compound & space group & case & functional & remark & result & experiment \\
\hline
antifluorite rubidium sulfide & Fm-3m, No. 225 & - & revPBE & - & formation energy from the elements -1.0 eV atom⁻¹ & formation enthalpy = -83.2 kcal/mol (298 K) \\
SnNbNi$_2$ & Fm-3m, No. 225 & - & r²SCANh & - & Debye temp. 335 K & Debye temperature = 208 K (Heusler) \\
rocksalt strontium telluride & Fm-3m, No. 225 & - & r²SCAN & - & rigidity modulus μ of the isotropic aggregate 22.4 GPa; polycrystalline Young's modulus E 55.5 GPa; single-crystal elastic constant C11 82.4 GPa; single-crystal elastic constant C12 11.3 GPa; single-crystal elastic constant C13 11.3 GPa; single-crystal elastic constant C33 82.4 GPa & - \\
spinel zinc chromite & - & r2SCAN+U relaxed structure & r²SCAN+U with independent particles and G0W0's gap, at long wavelengths & - & optical refractive index 2.12; optical anisotropy Δn 0.00552 & - \\
layered LiVO2 & R-3m & - & BEEF-vdW & - & cell volume per atom 9 Å^3/atom & - \\
B2 CoTi & - & - & PBEsol, at 300 K with vibrations, on the crystal relaxed again in that & - & cell volume per atom 13 Å^3/atom & - \\
Mn$_7$SiO$_{12}$ & I4$_1$/acd, No. 142 & - & revPBE & in its own antiferromagnetic order & magnetic moment per atom 0.0 μ_B/atom & - \\
GdScO3 & Pnma & - & GGA-PBEsol & - & static relative permittivity 28 & static permittivity = 23.8 (capacitance at room temperature) \\
EuKSiS$_4$ & P2$_1$, No. 4 & - & r²SCAN+D3 & - & formation energy from the elements -1.5 eV atom⁻¹ & - \\
cubic Laves phase yttrium dialuminide & - & - & vdW-DF2 & - & single-crystal elastic constant C33 159 GPa; single-crystal elastic constant C44 49.0 GPa; single-crystal elastic constant C66 49.0 GPa & - \\
ScGdS$_3$ & Pnma, No. 62 & - & optB86b-vdW & - & spin moment per Gd atom 6.89 μ_B & - \\
B2 PdSc & - & - & PBE0 & - & formation energy from the elements -1.0 eV atom⁻¹ & formation enthalpy = -178 kJ/mol (give or take 0.023, by direct synthesis calorimetry) \\